Simulation summary

Formula	Space group	Case	Theory	Computed band gap E_g [eV]	lab value
AlInSb2	No. 160	start: r²SCAN	GW (G₀W₀@r2SCAN)	1.30	-
NaBiTi2O6	P4mm	-	r²SCAN	1.94	Bi0.5Na0.5TiO3 (rhombohedral perovskite, R3c): band gap 3.3 eV
Br2IRbSn	No. 127	-	G0W0 with spin-orbit coupling	1.31	-
BrKO3	No. 160	-	HSE06	5.20	-
Cu2KNbSe4	No. 40	-	HSE06	2.22	-
alpha-Cu4Ti	-	-	r²SCAN	0.00	-
1T-Sc2CCl2	P-3m1	-	GW (G₀W₀@r2SCAN)	1.94	-
Sc5Zr3In4N4	P3m1	-	r²SCAN	0.00	-
CsO2Tl	No. 12	-	r²SCAN	2.16	-
BO4Pa	No. 141	-	HSE06	4.27	-
AgI	No. 7	-	HSE06	2.02	AgI (cubic): band gap 2.8 eV
alpha-MoO3	Pnma	-	r2SCAN+rVV10	2.32	band gap 2.9 eV (direct)
Cl3InSn	No. 148	-	HSE06	3.33	-
BiF2LiO	No. 129	-	HSE06	4.96	-
MoS2Se2W	No. 187	-	HSE06	1.26	MoS2Se2W (alloy, P63/mmc): optical gap 1.74 eV (nanostructure, UV-Vis absorbance)
KPZn	No. 194	-	HSE06	1.67	-
SbSCl	Pna21	-	G0W0 with spin-orbit coupling	2.63	-
Ag2LaSn2	No. 139	-	r²SCAN	0.00	-
Ca7Mg5O24Te4	No. 1	-	HSE06	5.11	-
FMg3N3Zr	No. 221	-	HSE06	2.66	-
Hg5O10Re2	No. 14	-	G0W0 with spin-orbit coupling	2.89	-
O8P2Tl2Zr	No. 147	-	r²SCAN	4.41	-
GaGeO6Sb	No. 149	-	HSE06	3.50	-
GeKP	No. 186	-	HSE06	1.37	-